| Formula | Space group | Functional | V/N [Å^3/atom] | experimental value |
|---|---|---|---|---|
| chalcostibite CuS<sub>2</sub>Sb | - | r2SCAN+rVV10 | 21 | volume 20.70 Å³/atom (diffraction) |
| Mg<sub>3</sub>O<sub>4</sub>Zn | No. 221 | r²SCAN | 9 | - |
| Cl<sub>2</sub>CsI | No. 166 | r²SCAN | 36 | volume 35.27 Å³/atom (diffraction) |
| cubic CdSe | No. 216 | PET-OMAD-S (machine-learned potential) | 28 | CdSe (P63mc): volume 28.05 Å³/atom (diffraction) |
| Cd<sub>2</sub>Se<sub>3</sub>TeZn<sub>2</sub> | No. 8 | PET-OMAD-S (machine-learned potential) | 27 | - |
| BaFeO<sub>3</sub> | No. 221 | r²SCAN | 12 | BaFeO3 (R3m): volume 13.08 Å³/atom (293 K, diffraction) |
| HfO<sub>8</sub>Sn<sub>2</sub>Zr | No. 16 | vdW-DF | 12 | - |
| β-Si3N4 | P63/m | PET-OMat-S (machine-learned potential) | 11 | volume 10.39 Å³/atom (150 K, diffraction) |
| MgZnSiO4 | Imma | AM05 | 10 | - |
| Al<sub>3</sub>LaO<sub>9</sub>Y<sub>2</sub> | No. 164 | SevenNet-0 (machine-learned potential) | 11 | - |
| RuSe<sub>2</sub> | No. 58 | MACE-MPA-0 (machine-learned potential) | 19 | RuSe2 (Pa-3): volume 17.41 Å³/atom (diffraction) |
| alpha-GeSe | Pnma | rev-vdW-DF2 | 24 | volume 22.91 Å³/atom (diffraction) |
| CoRh | No. 166 | GGA-PBE | 13 | - |
| IInO<sub>3</sub>Sn | No. 47 | GGA-PBE | 18 | - |
| CdTe<sub>2</sub>Zn | No. 160 | PBE+D3(BJ) | 32 | - |
| MoWSe4 | C2/m | MACE-MPA-0+D3(BJ) (machine-learned potential) | 21 | - |
| bcc Fe | No. 229 | r²SCAN | 12 | volume 11.76 Å³/atom (298 K, diffraction) |
| O<sub>8</sub>SiSn<sub>3</sub> | No. 5 | r²SCAN | 13 | - |
| Al<sub>4</sub>Cu | No. 87 | EAM (force field) | 14 | - |
| rock-salt LuSe | - | PET-OMat-S (machine-learned potential) | 22 | volume 21.67 Å³/atom (diffraction) |
| GeO2 | I41/amd | GGA-PBEsol | 21 | GeO2 (P42/mnm): volume 9.22 Å³/atom (diffraction) |
| GaIn<sub>5</sub>Se<sub>6</sub> | No. 8 | PET-OMAD-S+D3(BJ) (machine-learned potential) | 27 | - |
| ClFPb | No. 194 | SevenNet-l3i5 (machine-learned potential) | 22 | ClFPb (P4/nmm): volume 20.31 Å³/atom (diffraction) |
| AlGe<sub>2</sub>Ni<sub>12</sub>Si | No. 139 | MACE-MPA-0 (machine-learned potential) | 11 | - |